Calculated properties

When strontium peroxide (space group #139) is calculated with vdW-DF-cx, the energy of formation is -2.06 eV per atom. In the lab, it shows a formation enthalpy of -633.4 kJ/mol (298 K). We ran vdW-DF-cx on AlB2-type yttrium diboride (space group #191) and found that its energy of formation is -0.67 eV per atom. When Pd2Al (space group Pnma) is calculated with MS2, the energy of formation is -0.84 eV per atom. When tetragonal lead titanate (space group #99) is calculated with r²SCAN+rVV10, corrected for spin-orbit coupling, the energy of formation is -2.54 eV per atom. When it is measured, the formation enthalpy is -1198.7 kJ/mol (macedonite, 298.15 K). When alpha-dicobalt silicide is calculated with rVV10, the energy of formation is -0.37 eV per atom. In experiments on it, the formation enthalpy is -27.6 kcal/mol, or -0.399 eV/atom (Co2Si type, orthorhombic). When Zr5Sn3 (space group #193) is calculated with r²SCANh, the energy of formation is -0.67 eV per atom. When it is measured, the formation enthalpy is -569.6 kJ/mol, or -0.7379 eV/atom (direct synthesis calorimetry). When CsBi3Se5 (space group #62) is calculated with r²SCAN0, the energy of formation is -0.66 eV per atom. We ran RPBE on Cr3Ir (space group Pm-3n) and found that its energy of formation is -0.08 eV per atom. We ran r²SCAN+rVV10 on half-Heusler HfPdSn and found that its energy of formation is -0.79 eV per atom. We ran rev-vdW-DF2 on PtHg (space group #123) and found that its energy of formation is 0.02 eV per atom. When CsCl-type RuGa is calculated with vdW-DF-cx, the energy of formation is -0.28 eV per atom. Measurements on it find a formation enthalpy of -0.367 eV per atom (give or take 0.024, by direct synthesis calorimetry). When cesium tetrachloromercurate (space group #62) is calculated with r²SCAN+rVV10, corrected for spin-orbit coupling, the energy of formation is -1.73 eV per atom. We ran DFT-PBE on K2Mn(SO4)2·2H2O (space group #2) and found that its energy of formation is -1.47 eV per atom. When K2Mn(SO4)2(H2O)2 (phase not stated) is measured, the formation enthalpy is -743.7 kcal/mol (298 K). When K3Cr2P3S12 (space group P21/c) is calculated with rVV10 (remark: it relaxed far from the starting structure), the energy of formation is -0.73 eV per atom. We ran DFT-r2SCAN on spinel ZnFe2O4 (space group Fd-3m) and found that its energy of formation is -1.64 eV per atom. Experimentally, it has a formation enthalpy of -1179.1 kJ/mol (cubic, 298 K). We ran PBE0 on potassium magnesium carbonate (space group #166) and found that its energy of formation is -1.97 eV per atom. We ran revPBE+D3 on rutile chromium dioxide (space group #136) and found that its energy of formation is -1.80 eV per atom. When CrO2 (P42/mnm) is measured, the formation enthalpy is -598 kJ/mol (298 K). When α-quartz germanium dioxide is calculated with revTPSS, the energy of formation is -1.60 eV per atom. Measurements on it find a formation enthalpy of -551 kJ/mol, or -1.904 eV/atom (hexagonal, 298 K). We ran optB86b-vdW on hexagonal Mn5Si3 (space group P63/mcm) and found that its energy of formation is -0.34 eV per atom. In the lab, it shows a formation enthalpy of -200.83 kJ/mol (298 K). When C15 LaRh2 (space group Fd-3m) is calculated with rev-vdW-DF2, the energy of formation is -0.70 eV per atom. When YNiSi3 (space group #65) is calculated with r²SCANh, the energy of formation is -0.73 eV per atom. We ran r²SCAN+rVV10 on lithium gallium selenide (space group #33) and found that its energy of formation is -1.04 eV per atom. When B1 barium selenide is calculated with DFT-PBEsol, the energy of formation is -2.07 eV per atom. In the lab, it shows a formation enthalpy of -89 kcal/mol (298.15 K). We ran vdW-DF3-opt2 on CsGeI3 (space group R3m) and found that its energy of formation is -0.86 eV per atom. When boron suboxide (space group #166) is calculated with MS2, the energy of formation is -0.73 eV per atom. We ran revPBE+D3 on BaIn2O4 (space group #14) and found that its energy of formation is -1.89 eV per atom. When vacancy-ordered double perovskite cesium tellurium iodide is calculated with DFT-r2SCAN, the energy of formation is -0.95 eV per atom. We ran r²SCAN-L on CsCl-type HfRu and found that its energy of formation is -0.81 eV per atom. In the lab, HfRu (Pm-3m) shows a formation enthalpy of -184 kJ/mol, or -0.951 eV per atom (by calorimetry). When Re2Al (space group I4/mmm) is calculated with DFT-PBEsol, the energy of formation is -0.25 eV per atom. When PrPt2 (space group #227) is calculated with r²SCAN+D4, the energy of formation is -1.10 eV per atom. We ran DFT-r2SCAN on A15 Mo3Al (space group Pm-3n) and found that its energy of formation is -0.26 eV per atom. When 1T-chromium ditelluride is calculated with rev-vdW-DF2, the energy of formation is -0.17 eV per atom.